First-principles data

Task: estimate the PBE0 result for delafossite CuAlO2 (R-3m).
Answer: electronic permittivity 4.53
Experiment gives it an electronic permittivity of 5.1 (single crystal, in the basal plane, fit to refractive-index dispersion from interference fringes).

Q: What does HSE06+D3 give for FeSi-type OsSi (P213)?
A: The calculated least direct gap is 1.22 eV.
In experiments on it, the band gap is 0.34 eV (cubic).